Nb6Pt3CuNi2 (C2/m, No. 12), under an applied pressure of 5 GPa
functional: DFT-LDA
density of states within about 0.4 eV of the Fermi level: 0.686 states/eV per atom

CdIn2SiO6 (R-3)
functional: SCAN
calculated band gap: 1.7 eV

HgZn3STe3 (P3m1, No. 156), (10-10) plane strained biaxially by +1.6%
functional: GAM
energy relative to the unstrained cell: 2.373 meV/atom
mean in-plane stress, positive in tension: 0.909 GPa

rock-salt CdS (Fm-3m, No. 225), [111] axis strained uniaxially by -0.5%
functional: PBEsol+D3
volume: 19 Å³/atom
lab value: unstrained CdS (F-43m): volume = 24.81 Å³/atom (diffraction)